Relaxed structures from a DFT study of Pt on Si's site in HfSiO4 (I41/amd)

They can include metastable forms and reference structures, such as a clean host or a free molecule. Learned potentials proposed many of the starting structures, and made any amorphous part.

A periodic cell (Hf42O168PtSi41, charge +2), relaxed in r2SCAN with forces of up to 0.10 eV/Å left:
252
Lattice="-13.1625 0 5.9708 -6.5812 -13.1625 0 3.2906 3.2906 14.927" pbc="T T T"
O -4.53 -8.262 0.342
Si -3.298 -4.941 0.748
O -7.019 -12.866 1.064
O -7.066 -10.152 1.112
O -9.859 -12.729 1.823
O -3.313 -6.16 1.825
O -3.298 -3.725 1.829
Pt -6.337 -11.512 2.058
Hf -3.299 -1.656 2.246
Si -6.587 -4.883 2.254
O -5.399 -8.309 2.633
O -7.814 -8.147 2.663
O -1.226 -1.71 2.662
O -5.371 -1.629 2.661
O -11.935 -11.517 3.33
O -7.805 -4.913 3.325
O -5.371 -4.913 3.326
O -7.707 -11.521 3.43
Hf -9.875 -11.515 3.715
Si -6.6 -8.225 3.743
Hf -9.879 -4.931 3.742
Hf -3.301 -4.929 3.74
Si -6.59 -1.635 3.739
O -9.866 -9.443 4.138
O -9.895 -7.006 4.149
O -3.323 -7.015 4.142
O -3.305 -2.858 4.148
O -3.283 -0.424 4.14
O -9.881 -2.838 4.152
O -13.194 -9.469 4.811
O -6.589 -9.44 4.828
O -13.176 -7.04 4.814
O -6.561 -7.003 4.812
O -6.589 -2.848 4.821
O -6.607 -0.414 4.817
O 0.001 -0.427 4.829
Hf -13.164 -11.525 5.245
Si -9.881 -8.227 5.223
Hf -13.168 -4.986 5.212
Hf -6.587 -4.929 5.231
Si -9.889 -1.617 5.228
Si -3.295 -1.639 5.226
Hf -6.595 -11.516 5.32
O -15.512 -11.52 5.597
O -11.112 -11.517 5.639
O -8.677 -11.514 5.626
O -11.1 -4.936 5.639
O -8.665 -4.929 5.638
O -4.514 -4.932 5.641
O -2.082 -4.937 5.637
O -18.127 -11.495 6.321
O -15.259 -8.256 6.308
O -11.101 -8.247 6.299
O -8.663 -8.217 6.301
O -4.513 -8.222 6.323
O -11.109 -1.612 6.313
O -8.674 -1.62 6.312
O -4.516 -1.627 6.301
O -2.077 -1.646 6.303
Si -9.888 -11.515 6.716
Hf -13.173 -8.242 6.718
Hf -6.587 -8.213 6.724
Si -9.882 -4.934 6.718
Si -3.297 -4.931 6.719
Hf -13.174 -1.793 6.704
Hf -6.587 -1.656 6.721
Si -16.546 -11.514 6.837
O -13.201 -10.322 7.122
O -13.173 -6.186 7.13
O -6.588 -6.148 7.131
O -13.16 -3.775 7.136
O -6.589 -3.718 7.133
O -6.617 0.434 7.122
O -6.586 -10.298 7.156
O -0.003 0.431 7.156
O -9.865 -10.297 7.789
O -9.881 -6.151 7.795
O -3.297 -6.145 7.803
O -9.893 -3.715 7.796
O -3.298 -3.714 7.798
O -3.285 0.43 7.79
O -16.394 -10.299 7.891
O -9.829 0.427 7.888
Si -13.128 -11.526 8.214
Hf -16.45 -8.217 8.232
Hf -9.875 -8.225 8.203
Hf -3.29 -8.218 8.209
Si -13.172 -4.989 8.225
Si -6.589 -4.935 8.213
Hf -9.863 -1.656 8.234
Hf -3.292 -1.641 8.208
Si 0.01 1.648 8.237
O -14.385 -8.234 8.628
O -11.954 -8.248 8.617
O -7.797 -8.223 8.617
O -5.357 -8.223 8.638
O -11.975 -1.565 8.605
O -7.799 -1.647 8.631
O -5.369 -1.633 8.618
O -1.218 -1.648 8.624
O -14.309 -11.524 9.329
O -11.907 -11.52 9.275
O -14.391 -4.959 9.292
O -11.954 -4.958 9.293
O -7.807 -4.929 9.29
O -5.372 -4.939 9.292
O -1.207 1.643 9.305
O 1.231 1.651 9.304
O -18.425 -11.504 9.487
Hf -9.849 -11.515 9.698
Si -13.163 -8.236 9.704
Si -6.586 -8.225 9.7
Hf -9.879 -4.941 9.705
Hf -3.298 -4.919 9.697
Si -13.176 -1.642 9.715
Si -6.577 -1.641 9.708
Si -0.003 -1.645 9.706
Hf -16.289 -11.518 9.789
O -9.87 -9.443 10.107
O -9.881 -7.009 10.106
O -3.243 -7.002 10.123
O -9.896 -2.856 10.115
O -3.296 -2.854 10.115
O -3.286 -0.421 10.112
O -16.445 -9.446 10.155
O -9.857 -0.427 10.155
O -13.161 -9.451 10.786
O -6.592 -9.44 10.784
O -13.166 -7.018 10.78
O -6.597 -7.01 10.784
O -13.142 -2.866 10.781
O -6.579 -2.858 10.785
O -6.573 -0.425 10.789
O 0.002 -0.432 10.788
Si -16.464 -8.216 11.212
Si -9.887 -8.226 11.181
Si -3.245 -8.224 11.18
Hf -13.168 -4.941 11.2
Hf -6.593 -4.927 11.192
Si -9.875 -1.656 11.217
Si -3.292 -1.636 11.192
Hf -6.524 1.642 11.222
Hf 0.005 1.638 11.203
O -11.094 -4.937 11.607
O -8.663 -4.934 11.606
O -4.517 -4.926 11.606
O -2.082 -4.92 11.605
O 2.077 1.629 11.612
O -4.483 1.655 11.607
O -2.059 1.659 11.612
O -17.648 -11.519 11.65
O -15.198 -11.516 11.65
O -4.504 -8.224 12.224
O -15.242 -8.21 12.282
O -11.094 -8.226 12.265
O -8.672 -8.222 12.266
O -8.653 -1.659 12.287
O -11.09 -1.65 12.295
O -4.504 -1.631 12.278
O -2.077 -1.634 12.275
Hf -13.165 -8.224 12.674
Hf -6.636 -8.224 12.652
Si -9.878 -4.934 12.686
Si -3.299 -4.918 12.679
Hf -13.163 -1.657 12.699
Hf -0.005 -1.652 12.694
Hf -6.581 -1.646 12.693
Si -9.848 1.645 12.723
Si -3.271 1.664 12.689
O -13.141 -10.299 13.108
O -6.574 -10.297 13.104
O -13.167 -6.153 13.099
O -6.587 -6.156 13.101
O -13.17 -3.722 13.099
O -6.591 -3.718 13.096
O -6.557 0.43 13.108
O -0.006 0.424 13.101
O -16.437 -10.297 13.789
O -9.865 -10.286 13.769
O -9.877 -6.152 13.766
O -3.298 -6.148 13.751
O -9.875 -3.724 13.772
O -3.289 -3.7 13.767
O -9.852 0.424 13.791
O -3.28 0.449 13.768
Hf -3.427 -8.231 14.036
Hf -9.883 -8.216 14.172
Si -13.168 -4.937 14.179
Si -6.595 -4.932 14.175
Hf -9.871 -1.656 14.192
Hf -3.292 -1.598 14.165
Si -6.567 1.646 14.187
Si -0.005 1.641 14.178
O -5.409 -8.223 14.549
O -14.377 -8.228 14.577
O -11.938 -8.222 14.575
O -7.815 -8.225 14.588
O -11.947 -1.649 14.602
O -7.794 -1.643 14.598
O -5.358 -1.643 14.601
O -1.222 -1.644 14.591
O -14.382 -4.932 15.262
O -11.953 -4.933 15.26
O -7.801 -4.939 15.265
O -5.37 -4.9 15.25
O -7.785 1.642 15.266
O -5.356 1.647 15.27
O 1.218 1.607 15.253
O -1.212 1.657 15.267
Si -13.157 -8.226 15.636
Si -6.608 -8.224 15.67
Hf -9.88 -4.935 15.669
Hf -3.306 -4.787 15.655
Si -6.58 -1.644 15.677
Hf -9.859 1.631 15.684
Hf -3.288 1.666 15.678
O -16.401 -9.449 16.1
O -9.871 -9.435 16.091
O -9.871 -7.005 16.09
O -9.875 -2.872 16.091
O -3.283 -2.807 16.091
O -9.872 -0.439 16.097
O -3.293 -0.393 16.09
O -13.144 -9.438 16.728
O -13.149 -7.015 16.727
O -6.578 -7.011 16.751
O -13.169 -2.861 16.761
O -6.587 -2.856 16.76
O -6.582 -0.429 16.762
Si -9.842 -8.22 17.162
Hf -13.176 -4.919 17.157
Hf -6.596 -4.921 17.172
Si -9.876 -1.658 17.171
Hf -6.581 1.628 17.163
O -11.109 -4.958 17.584
O -8.669 -4.952 17.583
O -8.652 1.623 17.579
O -4.519 1.667 17.593
O -15.226 -8.224 18.312
O -11.059 -8.226 18.255
O -11.091 -1.665 18.253
O -8.662 -1.66 18.253
Hf -13.085 -8.226 18.538
Si -9.889 -4.961 18.655
Si -9.869 1.62 18.653
O -13.228 -6.192 19.075
O -13.175 -3.744 19.076
O -6.643 2.9 19.078
O -9.866 0.405 19.742
O -9.869 2.856 19.712
Si -13.184 -4.965 20.152
O -11.949 -1.657 20.569

A periodic cell (Hf42O168PtSi41, charge -2), relaxed in r2SCAN:
252
Lattice="-13.1625 0 5.9708 -6.5812 -13.1625 0 3.2906 3.2906 14.927" pbc="T T T"
O -4.513 -8.248 0.318
Si -3.288 -4.936 0.748
O -3.295 -6.156 1.824
O -3.282 -3.715 1.823
O -9.831 -12.712 1.87
Pt -6.586 -11.517 2.24
Si -6.581 -4.946 2.23
Hf -3.262 -1.621 2.239
O -5.388 -8.265 2.608
O -1.192 -1.605 2.607
O -7.818 -8.243 2.681
O -5.35 -1.638 2.653
O -11.942 -11.503 3.331
O -7.796 -4.931 3.314
O -5.361 -4.934 3.309
O -7.854 -11.036 3.682
Si -6.572 -8.253 3.729
Hf -9.87 -4.935 3.727
Hf -3.289 -4.936 3.723
Si -6.569 -1.642 3.731
Hf -9.811 -11.48 3.795
O -3.307 -7.014 4.143
O -9.844 -2.86 4.119
O -3.271 -2.858 4.142
O -9.985 -9.41 4.156
O -9.874 -6.989 4.161
O -3.267 -0.426 4.16
O -13.168 -9.434 4.817
O -13.163 -7.008 4.815
O -6.578 -6.995 4.781
O -6.57 -2.864 4.802
O -6.577 -0.428 4.812
O -6.422 -9.384 4.889
O -0.162 -0.489 4.889
Hf -13.168 -11.514 5.224
Si -9.892 -8.209 5.234
Hf -13.158 -4.931 5.237
Hf -6.581 -4.942 5.213
Si -9.853 -1.66 5.217
Si -3.287 -1.645 5.23
Hf -6.587 -11.517 5.255
O -17.611 -11.354 5.558
O -11.081 -4.933 5.639
O -8.65 -4.926 5.637
O -4.504 -4.932 5.629
O -2.072 -4.937 5.63
O -15.225 -11.513 5.664
O -11.12 -11.509 5.669
O -8.691 -11.595 5.763
O -15.247 -8.239 6.308
O -11.094 -8.203 6.331
O -8.659 -8.246 6.295
O -4.478 -8.192 6.345
O -11.055 -1.757 6.294
O -2.103 -1.68 6.345
O -8.634 -1.65 6.289
O -4.516 -1.645 6.298
Si -16.48 -11.506 6.719
Hf -13.172 -8.229 6.725
Hf -6.564 -8.232 6.708
Si -9.866 -4.934 6.718
Si -3.288 -4.935 6.708
Hf -13.122 -1.576 6.659
Hf -6.58 -1.645 6.716
O -19.26 -12.783 6.77
Si -9.927 -11.535 6.769
O -13.172 -10.298 7.146
O -13.167 -6.157 7.134
O -6.584 -6.152 7.117
O -13.15 -3.719 7.121
O -6.578 -3.721 7.123
O -6.583 0.426 7.141
O -6.606 -10.284 7.169
O 0.003 0.413 7.168
O -16.496 -10.322 7.84
O -9.916 -10.306 7.836
O -9.865 -6.157 7.792
O -3.277 -6.148 7.788
O -9.854 -3.73 7.81
O -3.301 -3.723 7.792
O -9.89 0.409 7.765
O -3.366 0.419 7.854
Si -13.186 -11.52 8.222
Hf -16.481 -8.25 8.21
Hf -9.873 -8.232 8.22
Hf -3.285 -8.221 8.219
Si -13.159 -4.926 8.201
Si -6.582 -4.939 8.199
Hf -9.876 -1.64 8.207
Hf -3.297 -1.648 8.221
Si -0.011 1.646 8.218
O -14.392 -8.232 8.628
O -11.953 -8.226 8.633
O -7.805 -8.216 8.626
O -5.364 -8.217 8.632
O -7.793 -1.662 8.61
O -5.366 -1.652 8.626
O -1.22 -1.653 8.632
O -11.924 -1.629 8.651
O -14.393 -11.53 9.303
O -11.965 -11.514 9.305
O -14.378 -4.94 9.281
O -11.943 -4.948 9.284
O -7.794 -4.943 9.284
O -5.364 -4.942 9.272
O -1.229 1.635 9.3
O 1.214 1.653 9.284
O -18.482 -12.002 9.65
Si -13.174 -8.228 9.705
Si -6.586 -8.223 9.702
Hf -9.868 -4.94 9.698
Hf -3.285 -4.929 9.678
Si -6.588 -1.651 9.699
Si -13.171 -1.618 9.698
Si 0.004 -1.646 9.699
Hf -3.307 1.643 9.727
Hf -16.527 -11.555 9.76
O -16.478 -9.446 10.13
O -9.871 -9.443 10.134
O -9.872 -7.013 10.12
O -3.278 -7.001 10.104
O -9.868 -2.887 10.13
O -3.296 -2.852 10.106
O -9.763 -0.463 10.122
O -3.293 -0.426 10.136
O -13.164 -2.877 10.749
O -13.165 -9.442 10.787
O -6.592 -9.445 10.773
O -13.169 -7.01 10.78
O -6.59 -7.007 10.781
O -6.589 -2.868 10.774
O -6.583 -0.44 10.785
O -0.004 -0.433 10.78
Si -16.455 -8.228 11.202
Si -9.87 -8.224 11.205
Si -3.289 -8.219 11.187
Hf -13.159 -4.93 11.183
Hf -6.576 -4.942 11.186
Si -9.857 -1.664 11.199
Si -3.29 -1.647 11.201
Hf -6.594 1.641 11.187
Hf -0.008 1.641 11.184
O -2.062 -4.864 11.549
O -15.214 -11.526 11.635
O -8.653 -4.951 11.61
O -11.087 -4.946 11.604
O -4.5 -4.898 11.57
O -4.515 1.645 11.621
O -2.084 1.636 11.614
O -17.645 -11.44 11.729
O -4.522 -8.205 12.235
O -15.225 -8.227 12.269
O -11.089 -8.223 12.278
O -8.656 -8.222 12.287
O -8.656 -1.67 12.296
O -11.09 -1.627 12.261
O -4.509 -1.648 12.275
O -2.071 -1.648 12.275
Si -3.27 -4.887 12.635
Si -16.409 -11.499 12.733
Hf -13.158 -8.228 12.689
Hf -6.574 -8.246 12.696
Si -9.873 -4.942 12.685
Hf -13.182 -1.639 12.678
Hf -6.581 -1.648 12.687
Hf 0.002 -1.646 12.688
Si -3.295 1.643 12.696
O -13.152 -10.301 13.107
O -6.614 -10.33 13.06
O -13.152 -6.155 13.094
O -6.561 -6.154 13.113
O -13.155 -3.721 13.084
O -6.603 -3.722 13.076
O -6.574 0.423 13.107
O 0.002 0.417 13.107
O -3.212 -6.122 13.643
O -3.295 -3.693 13.738
O -16.383 -10.29 13.814
O -9.871 -10.301 13.773
O -9.877 -6.156 13.768
O -9.882 -3.721 13.759
O -9.833 0.431 13.796
O -3.288 0.428 13.774
Hf -3.288 -8.225 14.15
Hf -9.862 -8.226 14.193
Si -13.154 -4.935 14.165
Si -6.597 -4.922 14.175
Hf -3.291 -1.653 14.193
Hf -9.874 -1.647 14.185
Si -6.568 1.643 14.182
Si 0.006 1.647 14.173
O -5.422 -8.388 14.515
O -14.37 -8.222 14.592
O -11.94 -8.23 14.595
O -7.81 -8.229 14.624
O -11.942 -1.652 14.594
O -7.797 -1.658 14.597
O -5.369 -1.648 14.591
O -1.214 -1.639 14.596
O -14.374 -4.93 15.233
O -7.819 -4.933 15.246
O 1.223 1.668 15.245
O -11.943 -4.931 15.251
O -5.397 -4.824 15.252
O -7.779 1.642 15.264
O -5.35 1.644 15.26
O -1.206 1.661 15.261
Hf -3.329 -5.003 15.612
Si -13.156 -8.228 15.674
Si -6.552 -8.237 15.677
O -3.771 -6.957 15.723
Hf -9.871 -4.939 15.674
Si -6.581 -1.651 15.675
Hf -9.868 1.641 15.674
Hf -3.278 1.649 15.681
O -16.459 -9.443 16.091
O -9.87 -9.44 16.097
O -9.881 -7.008 16.094
O -9.873 -2.869 16.082
O -3.301 -2.861 16.074
O -9.867 -0.445 16.083
O -3.287 -0.424 16.092
O -13.152 -9.446 16.749
O -13.155 -7.003 16.739
O -6.565 -6.99 16.724
O -6.574 -0.427 16.743
O -13.151 -2.86 16.75
O -6.593 -2.855 16.767
Hf -13.154 -4.93 17.15
Si -9.86 -8.222 17.181
Hf -6.575 -4.943 17.169
Si -9.871 -1.656 17.167
Hf -6.577 1.648 17.16
O -11.099 1.574 17.533
O -11.083 -4.924 17.576
O -8.661 -4.921 17.571
O -8.657 1.605 17.551
O -4.497 1.653 17.579
O -15.219 -8.232 18.206
O -11.088 -1.656 18.243
O -8.654 -1.653 18.244
O -11.09 -8.224 18.25
Si -9.889 1.596 18.614
Hf -13.165 -8.206 18.667
Si -9.869 -4.931 18.66
O -13.129 -6.12 19.029
O -13.166 -3.708 19.077
O -6.597 2.863 19.082
O -9.947 2.834 19.618
O -9.865 0.402 19.713
Si -13.167 -4.937 20.144
O -11.945 -1.65 20.566

A periodic cell (Hf42O168PtSi41, charge -4), relaxed in r2SCAN:
252
Lattice="-13.1625 0 5.9708 -6.5812 -13.1625 0 3.2906 3.2906 14.927" pbc="T T T"
O -4.494 -8.179 0.336
Si -3.293 -4.916 0.76
O -6.573 -12.795 0.989
O -6.454 -10.21 0.998
O -10.029 -12.675 1.842
O -3.285 -6.136 1.841
O -3.298 -3.695 1.832
O -8.958 -10.56 2.165
Si -6.579 -4.935 2.24
Hf -3.284 -1.559 2.221
O -7.801 -8.161 2.666
O -5.35 -8.211 2.683
O -5.357 -1.65 2.659
O -1.235 -1.627 2.671
Pt -7.232 -11.246 2.808
O -11.953 -11.462 3.345
O -7.787 -4.918 3.331
O -5.362 -4.928 3.324
Si -6.587 -8.244 3.74
Hf -9.871 -4.986 3.719
Hf -3.291 -4.926 3.729
Si -6.57 -1.643 3.738
Hf -9.767 -11.558 3.81
O -9.868 -2.881 4.139
O -9.949 -9.451 4.166
O -9.885 -6.992 4.205
O -3.284 -6.999 4.169
O -3.296 -2.883 4.168
O -3.281 -0.457 4.169
O -13.156 -9.42 4.824
O -13.162 -6.997 4.835
O -6.587 -6.988 4.81
O -6.57 -2.857 4.818
O -6.567 -0.428 4.819
O -6.507 -9.361 4.933
O -0.008 -0.47 4.894
Hf -13.156 -11.501 5.222
Hf -6.529 -11.506 5.244
Si -9.893 -8.229 5.233
Hf -6.586 -4.943 5.222
Si -9.868 -1.665 5.22
Si -3.289 -1.674 5.241
Hf -13.161 -4.913 5.252
O -17.626 -11.531 5.601
O -11.09 -4.93 5.65
O -15.221 -11.506 5.676
O -11.101 -11.535 5.692
O -8.649 -11.537 5.679
O -8.649 -4.924 5.652
O -4.508 -4.94 5.652
O -2.069 -4.937 5.653
O -15.234 -8.229 6.31
O -11.096 -8.23 6.337
O -8.671 -8.246 6.319
O -11.072 -1.669 6.305
O -8.647 -1.651 6.295
O -2.083 -1.67 6.331
O -4.508 -1.649 6.318
O -4.483 -8.198 6.352
Si -16.469 -11.513 6.732
Si -9.874 -11.525 6.745
Hf -13.171 -8.222 6.73
Hf -6.578 -8.219 6.732
Si -9.872 -4.928 6.72
Si -3.289 -4.94 6.726
Hf -6.589 -1.634 6.718
Hf -13.166 -1.519 6.684
O -13.167 -10.292 7.145
O -6.587 -6.139 7.133
O -13.168 -3.729 7.129
O -6.581 -3.706 7.139
O -6.591 0.43 7.144
O -6.593 -10.276 7.199
O -13.167 -6.163 7.157
O -0.016 0.409 7.196
O -16.486 -10.295 7.812
O -9.868 -10.306 7.823
O -3.277 -6.15 7.812
O -9.873 -6.147 7.799
O -9.869 -3.717 7.808
O -3.294 -3.722 7.804
O -9.88 0.426 7.804
O -3.287 0.423 7.827
Si -13.188 -11.512 8.222
Hf -16.484 -8.231 8.221
Hf -9.874 -8.225 8.213
Hf -3.29 -8.226 8.25
Si -13.166 -4.924 8.212
Si -6.583 -4.925 8.212
Hf -9.901 -1.626 8.212
Hf -3.292 -1.648 8.223
Si -0.007 1.647 8.235
O -14.391 -8.227 8.638
O -11.951 -8.223 8.643
O -7.808 -8.203 8.645
O -5.367 -8.206 8.65
O -1.224 -1.662 8.643
O -11.941 -1.63 8.648
O -7.807 -1.638 8.618
O -5.369 -1.631 8.627
O -14.392 -11.508 9.306
O -11.953 -11.515 9.289
O -14.378 -4.935 9.301
O -11.947 -4.936 9.294
O -7.801 -4.929 9.288
O -5.361 -4.933 9.278
O -1.222 1.643 9.321
O 1.22 1.644 9.301
O -18.535 -11.606 9.475
Hf -16.582 -11.519 9.727
Si -13.174 -8.221 9.714
Si -6.588 -8.215 9.727
Hf -9.875 -4.929 9.704
Hf -3.281 -4.942 9.705
Si -13.172 -1.614 9.707
Si -6.594 -1.635 9.697
Si 0 -1.646 9.712
Hf -3.297 1.649 9.72
O -16.462 -9.434 10.145
O -9.887 -9.438 10.123
O -9.877 -7.004 10.114
O -3.294 -7.013 10.133
O -9.885 -2.864 10.128
O -3.296 -2.853 10.114
O -9.848 -0.433 10.133
O -3.289 -0.425 10.127
O -13.158 -9.436 10.794
O -6.594 -9.448 10.777
O -13.173 -7.003 10.79
O -6.59 -6.991 10.791
O -13.165 -2.869 10.769
O -6.594 -2.857 10.759
O -6.588 -0.425 10.783
O -0.006 -0.43 10.79
Hf -13.183 -11.513 11.185
Si -16.449 -8.218 11.219
Si -9.877 -8.217 11.199
Si -3.304 -8.225 11.244
Hf -13.162 -4.925 11.196
Hf -6.578 -4.934 11.2
Si -9.869 -1.645 11.206
Si -3.29 -1.642 11.203
Hf 0.005 1.655 11.203
O -11.091 -4.975 11.606
O -8.666 -4.897 11.604
O -4.497 -4.915 11.565
O -2.064 -4.896 11.579
O -4.514 1.64 11.607
O -2.084 1.647 11.626
O -17.631 -11.51 11.711
O -15.201 -11.515 11.654
O -15.225 -8.226 12.293
O -11.092 -8.211 12.275
O -8.659 -8.222 12.259
O -4.541 -8.217 12.281
O -8.65 -1.658 12.284
O -11.081 -1.628 12.288
O -4.51 -1.627 12.269
O -2.071 -1.643 12.274
Hf -13.153 -8.226 12.709
Si -9.877 -4.933 12.691
Si -3.287 -4.908 12.657
Hf -13.158 -1.635 12.692
Hf -6.574 -1.644 12.688
Hf 0.001 -1.645 12.698
Si -9.82 1.647 12.738
Si -3.306 1.637 12.697
Hf -6.582 -8.224 12.764
O -6.484 -3.702 13.033
O -13.151 -10.302 13.111
O -6.546 -10.332 13.064
O -13.148 -6.151 13.112
O -6.682 -6.109 13.108
O -13.146 -3.72 13.1
O -6.564 0.427 13.108
O -0.002 0.419 13.112
O -3.295 -6.128 13.685
O -9.966 -3.702 13.734
O -3.296 -3.685 13.726
O -16.411 -10.296 13.814
O -9.914 -10.31 13.773
O -9.812 -6.146 13.776
O -9.83 0.423 13.807
O -3.301 0.419 13.771
Hf -9.825 -8.239 14.195
Si -13.134 -4.931 14.188
Si -6.63 -4.871 14.171
Hf -9.872 -1.663 14.2
Hf -3.295 -1.659 14.205
Si -6.569 1.641 14.186
Si -0.008 1.652 14.178
Hf -3.32 -8.224 14.351
O -7.807 -8.44 14.53
O -11.956 -8.254 14.581
O -14.379 -8.223 14.615
O -5.448 -8.125 14.604
O -5.37 -1.663 14.597
O -11.95 -1.638 14.603
O -7.792 -1.65 14.597
O -1.214 -1.634 14.6
O -7.87 -4.477 15.116
O -5.406 -4.955 15.241
O -1.238 1.645 15.239
O -14.363 -4.932 15.253
O -11.924 -4.931 15.27
O -7.784 1.642 15.263
O -5.358 1.633 15.271
O 1.188 1.666 15.268
Hf -3.3 -5.014 15.636
Si -13.15 -8.236 15.684
Hf -9.796 -4.96 15.679
Si -6.581 -1.694 15.69
Hf -9.864 1.639 15.689
Hf -3.285 1.654 15.684
Si -6.647 -8.025 15.765
O -9.869 -9.45 16.117
O -16.466 -9.443 16.117
O -10.039 -7.031 16.085
O -7.486 -6.629 16.067
O -9.919 -2.864 16.084
O -3.279 -2.835 16.074
O -9.869 -0.445 16.097
O -3.293 -0.411 16.102
O -6.58 -0.449 16.746
O -13.15 -9.459 16.754
O -13.147 -7.011 16.753
O -13.157 -2.862 16.759
O -6.55 -2.884 16.793
Hf -6.569 -5.122 17.105
Si -9.879 -8.217 17.188
Hf -13.138 -4.942 17.165
Si -9.881 -1.663 17.175
Hf -6.575 1.624 17.169
O -11.083 1.59 17.549
O -11.09 -4.923 17.605
O -8.663 -4.877 17.576
O -8.648 1.601 17.553
O -4.5 1.642 17.591
O -15.21 -8.222 18.225
O -8.66 -1.664 18.247
O -11.093 -8.248 18.279
O -11.097 -1.652 18.254
Si -9.87 1.613 18.633
Hf -13.187 -8.233 18.682
Si -9.863 -4.911 18.667
O -13.16 -6.141 19.072
O -13.155 -3.712 19.075
O -6.575 2.839 19.065
O -9.877 2.851 19.638
O -9.876 0.401 19.707
Si -13.16 -4.927 20.156
O -11.951 -1.646 20.576
